Calculated properties

We ran r2SCAN meta-GGA on Hf4FeC3P2 (P21/m) and found that its volume per atom is 13 Å^3/atom.

We ran r2SCAN meta-GGA on AcFe5P3 (Cmcm) and found that its E_f is -0.6 eV atom⁻¹.

When Sr2CuNiCoFeN4 (P4mm) is calculated with r2SCAN meta-GGA (remark: the magnetic order is undecided), the magnetization M is 0.0 μ_B/atom.

We ran r2SCAN meta-GGA on the (001) surface of Cd7CoCr22S40 (Cm) and found that its surface energy γ is 0.7 J m⁻².

When ScTiCo6 (Fm-3m) (double counting: fixed, bands: r2scan, kelvin: 600) is calculated with r2SCAN+DMFT at 600 K with a fixed double counting, paramagnetic, the gap in the paramagnetic DMFT spectral function is 0.0 eV, the largest screened local moment along one axis from paramagnetic DMFT is 0.30 Bohr magnetons and the largest single-axis instantaneous local moment from dynamical mean-field theory is 1.58 Bohr magnetons.

We ran r2SCAN+rVV10 on the (100) surface of MnS2 (manganese disulfide) (Fd-3m) and found that its surface energy γ is 0.8 J m⁻².

We ran r2SCAN meta-GGA on the (013) surface of MgSi (P21/m) and found that its WF is 4.2 eV.

We ran r2SCAN meta-GGA on the (010) surface of Cs3PdPb4 (Pmmn) and found that its WF is 1.1 eV.

We ran r2SCAN meta-GGA on YInW2N6 (C2/c) and found that its crystal density is 7.09 g cm⁻³, its formation energy ΔE_cp relative to the most competing phases is 102 meV/atom and its cohesive energy of the solid is 5.79 eV atom⁻¹.

We ran r2SCAN meta-GGA on ZnScN (P4/nmm) and found that its magnetization M is 0.0 μ_B/atom.

When BiCu3SnS4 (Pm) is calculated with r2SCAN+rVV10, the E_f is -0.4 eV atom⁻¹.

When the (100) surface of spinel manganese ferrite is calculated with r2SCAN+U, the E_vac − E_VBM is 5.2 eV.

When Ni5B3 (P4/ncc) is calculated with r2SCAN meta-GGA, the crystal density is 7.38 g cm⁻³, the formation energy ΔE_cp relative to the most competing phases is 360 meV/atom, the cohesive energy of the solid is 5.16 eV atom⁻¹ and the total DOS at the Fermi energy is 0.66 per eV per atom.

When Li4O (Pmmn) is calculated with r2SCAN meta-GGA, the crystal density is 1.09 g cm⁻³, the formation energy ΔE_cp relative to the most competing phases is 35 meV/atom, the cohesive energy of the solid is 2.98 eV atom⁻¹ and the total DOS at the Fermi energy is 0.17 per eV per atom.

We ran HSE06 hybrid DFT on wurtzite ZnTe (P63mc) and found that its calculated E_g^dir is 2.35 eV and its calculated SOC-corrected band gap is 2.03 eV. When ZnTe (P63mc) is measured, the band gap is 2.3 eV (nanostructure, micro-photoluminescence of single nanowires at room temperature).

When SrLaAl (P21/m) is calculated with the learned potential PET-MAD, at its own relaxed structure and not DFT's, the mean atomic volume of the MLFF-optimized structure is 35.51 Å^3/atom, the MLFF-predicted E_form after MLFF relaxation is -0.230 eV atom⁻¹ and the ML-potential decomposition energy (negative if stable, all structures relaxed with the same potential) is 74 meV/atom.

We ran r2SCAN+rVV10 on ordered W0.5Mo0.5S4 (P1) and found that its modulus of rigidity is 16 GPa and its tensile modulus is 40 GPa.

We ran r2SCAN meta-GGA on La2ScN3 (P3) and found that its E_f is -1.7 eV atom⁻¹.

When CuIn3Si2 (C2/m) is calculated with r2SCAN meta-GGA, the volume per atom is 22 Å^3/atom.

We ran r2SCAN meta-GGA on the (0001) surface of BiPaO4 (R-3m) and found that its surface energy γ is 0.8 J m⁻².

We ran r2SCAN meta-GGA on ScNi2B2C (scandium nickel borocarbide) (I4/mmm) and found that its crystal density is 5.43 g cm⁻³, its formation energy ΔE_cp relative to the most competing phases is -4 meV/atom, its cohesive energy of the solid is 6.07 eV atom⁻¹ and its total DOS at the Fermi energy is 0.54 per eV per atom.

We ran r2SCAN meta-GGA on Ti2FeCoSi (P1) and found that its E_f is -0.5 eV atom⁻¹.

We ran r2SCAN+U on CoF2 (Pbcn) and found that its largest atomic magnetic moment is 2.64 Bohr magnetons, its magnetization is 0.00 T and its magnetic energy difference ΔE = E_other − E_FM (lowest-energy other order) is -14 meV per magnetic atom. Experiment gives CoF2 (rutile, P42/mnm) an ordered moment of 2.57 μB (powder, for Co, neutron diffraction).

When Y2Co2Se5 (C2/m) is calculated with r2SCAN+rVV10, the largest atomic magnetic moment is 2.25 Bohr magnetons, the magnetization is 0.00 T, the abs((N_↑ − N_↓)/(N_↑ + N_↓)) at E_F is 0.00 % and the magnetic energy difference ΔE = E_other − E_FM (lowest-energy other order) is -127 meV per magnetic atom.

We ran r2SCAN with spin-orbit coupling in second variation on WFe3Pd4 (I4/mmm) and found that its r2SCAN orbital moment on the atom with the largest magnetic moment is 0.043 Bohr magnetons.

When Sc3RhB2 (Pmmm) is calculated with r2SCAN meta-GGA, the crystal density is 4.90 g cm⁻³, the formation energy ΔE_cp relative to the most competing phases is 59 meV/atom, the cohesive energy of the solid is 5.75 eV atom⁻¹ and the total DOS at the Fermi energy is 0.38 per eV per atom.

When ZrMnSi (P-62m) is calculated with r2SCAN meta-GGA, the largest atomic magnetic moment is 3.25 Bohr magnetons, the magnetization is 0.64 T, the abs((N_↑ − N_↓)/(N_↑ + N_↓)) at E_F is 46 % and the magnetic energy difference ΔE = E_other − E_FM (lowest-energy other order) is 89 meV per magnetic atom.

When Rh2SbTe6 (P21) is calculated with r2SCAN+rVV10, the E_f is -0.3 eV atom⁻¹.

We ran r2SCAN+rVV10 on Ag2CuPO4 (P21/c) and found that its crystal density is 6.30 g cm⁻³, its cohesive energy of the solid is 4.50 eV atom⁻¹ and its total DOS at the Fermi energy is 0.213 per eV per atom.

We ran r2SCAN meta-GGA on Tl2MgO4 (Fd-3m) and found that its volume per atom is 14 Å^3/atom.

When SiP2N4S (P21) is calculated with r2SCAN+rVV10, the crystal density is 2.88 g cm⁻³, the formation energy ΔE_cp relative to the most competing phases is 42 meV/atom and the cohesive energy of the solid is 4.90 eV atom⁻¹.

When Ti3RuO8 (Immm) is calculated with r2SCAN+DMFT at 600 K, the minimum of the magnetic-ion character at the VBM and at the CBM (DMFT, 0 if gapless or if the gap is set by a wide band) is 75 % and the quasiparticle residue from DMFT is 0.00.